According to r2SCAN, a sheet of In3GaSe3S has a calculated smallest direct gap of 1.939 eV.

At the revPBE level, Ba3Mg2Hf3Bi10 (Amm2, no. 38) shows a density of states within about 0.4 eV of the Fermi level of 0.606 states/eV per atom.

At the EAM (force field) level, Pt2NiCu9 (P4/mmm, no. 123) (-1% biaxial strain in the (110) plane) shows a volume of 11.6 Å³/atom.

According to PBE, Ag2CoSb (Fm-3m, no. 225) (on the lattice of Ag2CoAl) has a density of states within about 0.2 eV of the Fermi level of 1.038 states/eV per atom, a mean Fermi velocity of 2.596 10⁵ m/s and a spin polarisation near the Fermi level of -66.17 %.

According to PBEsol, Mg2Zn3CdO6 (Cm) (-3% uniaxial strain along [010]) has a volume of 12.4 Å³/atom.

According to PBEsol, ZrV4N5 (Immm, no. 71) (+1.2% uniaxial strain along [100]) has a density of states within about 0.2 eV of the Fermi level of 0.711 states/eV per atom and a uniaxial stress, positive in tension of 4.633 GPa.

According to LDA, LaPb3 (Pm-3m, no. 221) has a volume of 28.2 Å³/atom. In the lab, it shows a volume of 29.52 Å³/atom (diffraction).

According to LDA, 2H-tungsten diselenide (+1.6% biaxial strain in the (0001) plane) has an energy relative to the unstrained cell of 7.085 meV/atom and a mean in-plane stress, positive in tension of 3.736 GPa.

At the r2SCAN level, InBN2 (R3m, no. 160) (at 2 GPa) shows a volume of 10.5 Å³/atom.

At the PET-OMat-S (machine-learned potential) level, LuGa3 (Pm-3m) (+4.5% uniaxial strain along [111], other dimensions held) (remark: without LO-TO splitting) shows a highest zone-center phonon frequency of 162 cm-1.

At the PET-OMat-S (machine-learned potential) level, Zr2MoN3 (P-3m1, no. 164) shows a bulk modulus of 250 GPa.

At the LDA level, PbCdSeTe (R3m) (at 1.5 GPa) shows a volume of 26.1 Å³/atom.

At the SevenNet-0 (machine-learned potential) level, Mn6AgZnN2 (P4/mmm, no. 123) shows an elastic constant C44 of 31.54 GPa.

According to PET-MAD-S 1.6 (machine-learned potential), CdSn4S2Te3 (I4mm, no. 107) has a lowest optical phonon at the zone centre (negative if imaginary) of -117.4 cm⁻¹.

At the LDA level, K4Cd2CS2 (P4/mmm, no. 123) shows a density of states within about 0.2 eV of the Fermi level of 0.534 states/eV per atom.

According to r2SCAN, Sr2InSbO6 (P4/mmm) has a shear modulus (Hill average) of 76.91 GPa, a Young's modulus (Hill average) of 196.6 GPa, an elastic constant C11 of 307.1 GPa, an elastic constant C12 of 85.07 GPa and an elastic constant C13 of 71.69 GPa.

According to LDA, WZ aluminum arsenide has a volume of 22.5 Å³/atom. When AlAs (F-43m) is measured, the volume is 22.67 Å³/atom (diffraction).

At the rVV10 level, molysite (ferric chloride) (+3% uniaxial strain along [11-20]) (remark: not the ground state) shows a lattice constant a of 6.111 Å, a lattice constant c of 17.14 Å, a density of 2.859 g/cm³, a mean distance to the nearest neighbour of 2.400 Å, a shortest distance from Cl to its first shell of neighbours of 2.392 Å and a longest distance from Cl to its first shell of neighbours of 2.448 Å. In experiments on unstrained FeCl3 (R-3), a = 6.05 Å. In experiments on unstrained FeCl3 (molysite, R-3), the density is 2.9 g/cm³ (measured specific gravity).

According to PBEsol, ordered SnS0.25Se0.75 (P4/mmm, no. 123) has a volume of 25.6 Å³/atom.

According to GFN1-xTB (tight binding), ordered Sn0.25Si0.75 (Fmm2, no. 42) (+1% uniaxial strain along [001]) (remark: without LO-TO splitting) has a highest zone-center phonon frequency of 472 cm-1.

At the PBEsol level, ordered Ga0.5Al0.5P (P-4m2, no. 115) (-2.4% biaxial strain in the (100) plane) shows a lattice constant c of 5.319 Å, a density of 3.354 g/cm³, a mean distance to the nearest neighbour of 2.326 Å, a shortest distance from Ga to its first shell of neighbours of 2.325 Å, a longest distance from Ga to its first shell of neighbours of 2.349 Å and a strain normal to the (100) plane of 1.609 %.

According to HSE06, Pb2SnTiO6 (P4/mmm) has a calculated smallest direct gap of 3.059 eV.

At the PBE level, rutile ZnF2 (P42/mnm) (-3% uniaxial strain along [001]) (remark: doubtful) shows a hole mass (harmonic mean over directions) of 1.692 m_e.

At the rev-vdW-DF2 level, scheelite strontium tungstate (I41/a, no. 88) (at 10 GPa) shows a volume of 13.3 Å³/atom.